Computed values

hybrid DFT (HSE06) run on W₃ReS₅Se₃ (space group P3m1) finished: calculated band gap Eg = 0.00 eV
PBE0@PBE run on CSi3O8 (space group R3m) finished: calculated band gap Eg = 7.80 eV
DFT-PBE run on MoSSe (space group P-6m2) finished: calculated band gap Eg = 0.66 eV; vs expt.: MoSSe (P3m1): optical gap = 1.68 eV (film, 1 layer, photoluminescence)
DFT-PBEsol run on Sc₄GeAlC₂ (space group P-6m2), -1.5% axial strain in the [0001] direction finished: calculated band gap Eg = 0.00 eV
DFT (LDA) run on Mg₃Zn₂O₅ (space group R-3m), -3% axial strain in the [1-100] direction finished: calculated band gap Eg = 2.38 eV
rev-vdW-DF2 run on MnHfO₂Br₂ (space group Pmm2) finished: calculated band gap Eg = 1.67 eV
DFT-PBEsol run on MgCd₃SSe₃ (space group R3m), under +3.6% shear between [1-100] and [11-20] finished: calculated band gap Eg = 0.75 eV
HSE06@PBE run on 2H-tungsten(IV) selenide finished: calculated band gap Eg = 1.26 eV; vs expt.: band gap = 1.22 eV (indirect)
DFT-PBE run on Ni5Al3 (space group Cmmm), -3% biaxial strain in the (001) plane, other dimensions held finished: calculated band gap Eg = 0.00 eV
DFT-PBE run on Si2CGe (space group P3m1), +1.6% biaxial strain in the (11-20) plane, other dimensions held finished: calculated band gap Eg = 0.00 eV
DFT-PBEsol run on B₄NAs₃ (space group R3m) finished: calculated band gap Eg = 0.00 eV
DFT-PBEsol run on Ta₃Nb₃C₂P₄ (space group P-3m1), with the lattice vectors of Ta₃Nb₃C₂As₄ finished: calculated band gap Eg = 0.00 eV
DFT-PBEsol run on NiCuAl (space group Cm) finished: calculated band gap Eg = 0.00 eV
optB86b-vdW run on Cd2ZnCl6 (space group C2/m), +0.8% biaxial strain in the (010) plane finished: calculated band gap Eg = 3.48 eV
PBE+D3(BJ) run on BiNbTe₄ (space group P2₁/m) finished: calculated band gap Eg = 0.00 eV
PBE+D3(BJ) run on Sn₂S₃Se (space group P3m1) finished: calculated band gap Eg = 0.81 eV
WC run on HfTiGe₂Si₂ (space group C2), +2.4% biaxial (001) strain at constant perpendicular cell length finished: calculated band gap Eg = 0.00 eV
DFT-PBE run on Zr₃W₃Zn₄ (space group Amm2) finished: calculated band gap Eg = 0.00 eV
PBE0 run on rutile TiO2 (space group P42/mnm), +1.5% biaxial strain in the (100) plane finished: calculated band gap Eg = 4.06 eV; vs expt.: unstrained TiO2 (rutile, P42/mnm): band gap = 3.0 eV (bulk)
LDA+U run on α-TiNBr (space group Pmmn), -0.75% biaxial strain in the (001) plane finished: calculated band gap Eg = 0.97 eV
rev-vdW-DF2 run on Pb2BiTaO6 (space group Pmm2) finished: calculated band gap Eg = 1.34 eV
DFT (r2SCAN) run on SrCu₂Sb₂ (space group P4/nmm) finished: calculated band gap Eg = 0.00 eV; vs expt.: band gap = 0 eV (a metal, no gap)
BLYP run on diamond cubic Si (space group Fd-3m) finished: calculated band gap Eg = 0.88 eV; vs expt.: band gap = 1.1 eV (bulk)
DFT (r2SCAN) run on FePtNi6 (space group Fm-3m) finished: calculated band gap Eg = 0.00 eV